Computed values

| formula | space group | case | functional | remark | result | experimental value |
|---|---|---|---|---|---|---|
| La2Sb | I4/mmm, no. 139 | -2% biaxial strain in the (001) plane | DFT-PBE | - | near-Fermi-level density of states (DOS, window half-width ≈ 0.2 eV) 1.331 states/eV per atom; strain energy 7.967 meV per atom; ⟨σ∥⟩ (tension positive) -2.035 GPa | - |
| ScGa2AlN4 | Cmmm | on the lattice of ScIn2AlN4 | DFT-PBE | doubtful | near-Fermi-level density of states (DOS, window half-width ≈ 0.2 eV) 0.040 states/eV per atom | - |
| MnP-type FeAs | Pnma | +1.5% biaxial strain in the (001) plane | DFT-PBEsol | doubtful | near-Fermi-level density of states (DOS, window half-width ≈ 0.2 eV) 0.370 states/eV per atom; strain energy 5.261 meV per atom | - |
| C54 TiSi2 | - | - | rSCAN | - | near-Fermi-level density of states (DOS, window half-width ≈ 0.2 eV) 0.335 states/eV per atom | - |
| TiMoRe2 | Fm-3m, no. 225 | -2% biaxial strain in the (110) plane | DFT-PBEsol | - | near-Fermi-level density of states (DOS, window half-width ≈ 0.2 eV) 0.392 states/eV per atom; mean magnitude of the group velocity on the Fermi surface 4.163 10⁵ m/s; strain energy 21.20 meV per atom; ⟨σ∥⟩ (tension positive) -11.62 GPa | - |
| TiNbSi2 | Cmmm, no. 65 | +2.4% biaxial strain in the (001) plane, other dimensions held | DFT-PBEsol | - | near-Fermi-level density of states (DOS, window half-width ≈ 0.2 eV) 0.540 states/eV per atom; strain energy 15.50 meV per atom; ⟨σ∥⟩ (tension positive) 7.049 GPa | - |
| CuAgB2C2 | P-3m1, no. 164 | - | DFT-PBEsol | - | near-Fermi-level density of states (DOS, window half-width ≈ 0.2 eV) 0.172 states/eV per atom | - |
| Mo | P63/mmc, no. 194 | at 6 GPa | DFT (r2SCAN) | - | near-Fermi-level density of states (DOS, window half-width ≈ 0.2 eV) 1.152 states/eV per atom; mean magnitude of the group velocity on the Fermi surface 5.510 10⁵ m/s | - |
| Co3Ru2PtSi3 | Amm2, no. 38 | - | DFT-PBEsol | - | near-Fermi-level density of states (DOS, window half-width ≈ 0.2 eV) 1.010 states/eV per atom; spin polarization around the Fermi energy -49.14 %; maximum local spin moment 1.344 μ_B | - |
| LaMnGa2 | P4/mmm | -2.4% biaxial strain in the (001) plane | DFT (r2SCAN) | - | near-Fermi-level density of states (DOS, window half-width ≈ 0.2 eV) 0.469 states/eV per atom; mean magnitude of the group velocity on the Fermi surface 4.385 10⁵ m/s; spin polarization around the Fermi energy -28.61 %; maximum local spin moment 3.702 μ_B | - |
| rock-salt HfN | Fm-3m | - | DFT (r2SCAN) | - | near-Fermi-level density of states (DOS, window half-width ≈ 0.2 eV) 0.298 states/eV per atom; mean magnitude of the group velocity on the Fermi surface 11.13 10⁵ m/s; Hill shear modulus 166.9 GPa; isotropic Young's modulus in the Voigt–Reuss–Hill (VRH) scheme 418.7 GPa; elastic tensor component C11 613.4 GPa; elastic tensor component C12 118.6 GPa | shear modulus = 174 GPa (rock salt), Young's modulus = 420 GPa (ceramic, 298 K, 5% porosity), C11 = 679 GPa (295 K, neutron scattering), C12 = 119 GPa (295 K, neutron scattering) |
| ordered Hf1.5Ti1.5N2 | R32, no. 155 | - | DFT (LDA) | - | near-Fermi-level density of states (DOS, window half-width ≈ 0.2 eV) 0.421 states/eV per atom | - |
| CoAg | P-6m2, no. 187 | - | DFT (LDA) | - | near-Fermi-level density of states (DOS, window half-width ≈ 0.2 eV) 1.356 states/eV per atom; mean magnitude of the group velocity on the Fermi surface 2.655 10⁵ m/s; spin polarization around the Fermi energy -76.28 %; maximum local spin moment 1.602 μ_B | - |
| RuPdGe2 | P21, no. 4 | - | WC | doubtful | near-Fermi-level density of states (DOS, window half-width ≈ 0.2 eV) 0.195 states/eV per atom | - |
| RuPd | Pm-3m | - | DFT-PBEsol | - | near-Fermi-level density of states (DOS, window half-width ≈ 0.2 eV) 1.107 states/eV per atom; mean magnitude of the group velocity on the Fermi surface 4.744 10⁵ m/s | - |
| Sc3GaC | Pm-3m | - | DFT-PBEsol | doubtful | near-Fermi-level density of states (DOS, window half-width ≈ 0.2 eV) 0.166 states/eV per atom | - |
| ordered MgMnS0.5Se0.5Te | P4mm, no. 99 | - | rev-vdW-DF2 | not the ground state | near-Fermi-level density of states (DOS, window half-width ≈ 0.2 eV) 0.285 states/eV per atom; spin polarization around the Fermi energy -24.88 %; maximum local spin moment 4.282 μ_B | - |
| FePt3B4 | Cm | - | PW91 | - | near-Fermi-level density of states (DOS, window half-width ≈ 0.2 eV) 0.310 states/eV per atom; spin polarization around the Fermi energy 20.54 %; maximum local spin moment 0.393 μ_B | - |
| NaInZr2O6 | P4/mmm, no. 123 | - | revPBE | doubtful | near-Fermi-level density of states (DOS, window half-width ≈ 0.2 eV) 0.061 states/eV per atom | - |
| Hf2Si | R-3m | on the lattice of Ti2Si | r2SCAN+rVV10 | - | near-Fermi-level density of states (DOS, window half-width ≈ 0.2 eV) 0.267 states/eV per atom | - |
| Hf2Ti2NbN5 | Cm | - | DFT (LDA) | - | near-Fermi-level density of states (DOS, window half-width ≈ 0.2 eV) 0.305 states/eV per atom | - |
| MoGeSi | Cmcm | +2% biaxial strain in the (010) plane | DFT-PBE | doubtful | near-Fermi-level density of states (DOS, window half-width ≈ 0.2 eV) 0.129 states/eV per atom | - |
| Zr2CSi | R-3m, no. 166 | at 2 GPa | DFT-PBEsol | - | near-Fermi-level density of states (DOS, window half-width ≈ 0.2 eV) 0.333 states/eV per atom | - |
| Sb4P3As | Amm2, no. 38 | on the lattice of In4P3As | DFT-PBE | - | near-Fermi-level density of states (DOS, window half-width ≈ 0.2 eV) 0.449 states/eV per atom | - |
| LaSi2 | P6/mmm, no. 191 | on the lattice of LaGa2 | DFT-PBEsol | - | near-Fermi-level density of states (DOS, window half-width ≈ 0.2 eV) 0.732 states/eV per atom; mean magnitude of the group velocity on the Fermi surface 5.750 10⁵ m/s | - |
| Mo2GeSi3 | Amm2 | on the lattice of Ta2GeSi3 | DFT-PBE | - | near-Fermi-level density of states (DOS, window half-width ≈ 0.2 eV) 0.155 states/eV per atom | - |
| AlAg | Pm-3m, no. 221 | - | SCAN | - | near-Fermi-level density of states (DOS, window half-width ≈ 0.2 eV) 0.412 states/eV per atom; mean magnitude of the group velocity on the Fermi surface 8.629 10⁵ m/s | - |
| Co2AgAl | Fm-3m, no. 225 | - | DFT-PBEsol | - | near-Fermi-level density of states (DOS, window half-width ≈ 0.2 eV) 1.266 states/eV per atom; mean magnitude of the group velocity on the Fermi surface 2.116 10⁵ m/s; spin polarization around the Fermi energy -67.60 %; maximum local spin moment 0.710 μ_B; orientationally averaged unscreened plasma frequency 4.465 eV; orientationally averaged ρλ figure of merit 8.796 10⁻¹⁶ Ω m² | - |
| TaW7 | C2/m, no. 12 | -2.25% biaxial strain in the (001) plane | DFT-PBE | - | near-Fermi-level density of states (DOS, window half-width ≈ 0.2 eV) 0.390 states/eV per atom; strain energy 26.20 meV per atom; ⟨σ∥⟩ (tension positive) -11.69 GPa | - |
| Nb2CrSe4 | C2/m, no. 12 | +2% uniaxial strain along [100], other dimensions held | DFT-PBEsol | doubtful | near-Fermi-level density of states (DOS, window half-width ≈ 0.2 eV) 0.875 states/eV per atom; strain energy 4.026 meV per atom; uniaxial tensile stress (negative in compression) 3.574 GPa | - |
| ordered Hf0.5Zr0.5 | P-6m2, no. 187 | - | DFT-PBE | - | near-Fermi-level density of states (DOS, window half-width ≈ 0.2 eV) 0.909 states/eV per atom; Hill shear modulus 45.99 GPa; isotropic Young's modulus in the Voigt–Reuss–Hill (VRH) scheme 119.8 GPa; relative energy E_rel vs. the CuPt-type polymorph -60.43 meV per atom; Voigt-Reuss-Hill Poisson ratio ν_VRH 0.302; longitudinal sound velocity vl (polycrystalline) 4.082 km/s | - |
| WCrO6 | P4/mmm, no. 123 | at 3 GPa | DFT-PBE | - | near-Fermi-level density of states (DOS, window half-width ≈ 0.2 eV) 0.405 states/eV per atom | - |